AgBC₄NP₃ (R3m, rhombohedral) by HSE06 => calculated E_gap 4.27 eV
Au₄GeMg₂S₆Se₂Si (Cm, monoclinic) by HSE06 => cell volume per atom 22.8 Å3/atom
WO2 (Fddd) by r2SCAN => cell volume per atom 10.8 Å3/atom [experiment: WO2 (P21/c): volume = 11.09 Å³/atom (diffraction)]
Au3Cu2 (Immm), (001) surface, 15.0 Å film by r2SCAN => E_surf 1.13 J m⁻² [experiment: Cu0.4Au0.6 (alloy): mean surface energy = 0.91 J/m² (1123 K)]
CsRb2Ag3Bi2 (R-3m), Hg substituting for Ag, 1 in 12 by optB86b-vdW (remark: doubtful: it includes the strain energy of another functional's geometry) => energy of substitution 0.17 eV
intermetallic Rh₄Cu (I4/m, tetragonal) by r2SCAN => cell volume per atom 13.4 Å3/atom
BrCo₂Na₅S₄ (I4mm, tetragonal), neutral cobalt self-interstitial (Coᵢ), 36-atom host supercell by PBEsol (remark: doubtful) => calculated energy gap between occupied and unoccupied states 0.141 eV
As₄Bi₄SSe₈Te₃ (Pm, monoclinic) by MS0 (remark: doubtful: it includes the strain energy of another functional's geometry) => formation energy from the elements -0.10 eV/atom
cesium thallium antimonide (Cs₂TlSb) (P2₁/m, monoclinic), (010)-oriented surface, 4.7 Å thick film by rSCAN => E_vac − E_CBM 1.67 eV
tungsten molybdenum vanadium sulfide (WMo₂VS₈) (P6̄m2, hexagonal), neutral interstitial oxygen (Oᵢ), 36-atom host supercell by rVV10 => electronic density of states near the Fermi level (within about 0.4 eV) 0.161 states/eV per atom, spin polarisation near the Fermi level -29.52 %, net magnetic moment of the simulation cell (spin only) 2.498 μB, maximum spin magnetic moment on a single atom 0.760 μB
H₃NbSe₆Ta₂ (Cm, monoclinic) by GW (G0W0 from r²SCAN) => calculated E_gap 2.43 eV
intermetallic Sr₂AlPbBi₄ (Pmma, orthorhombic) by MACE-MPA-0 (machine-learned potential) => highest Γ-point phonon frequency of the simulation cell 147.0 1/cm